DFT results

Task: estimate the DFT-r2SCAN result for NbAs<sub>2</sub> (C2/m, monoclinic) (ε<sub>biax</sub> = -1.2% in the (001) plane).
Answer: cell length a 9.258 angstrom, lattice parameter b 3.374 angstrom, cell length c 7.848 angstrom, crystallographic density D<sub>x</sub> 7.514 g/cc, nearest-neighbor distance averaged over all atoms 2.592 angstrom and shortest Nb–X distance (X in the first shell) 2.664 angstrom
When NbAs2 (C2/m) is measured, a = 9.402, b = 3.395, c = 7.821 Å (powder X-ray diffraction, on the paper's own axes). When unstrained NbAs2 (monoclinic, C2/m) is measured, the density is 7.41 g/cm³.

Q: What does rVV10 give for CuGa<sub>2</sub>S<sub>4</sub> (P-3m1, trigonal)?
A: The formation energy is -0.60 eV per atom.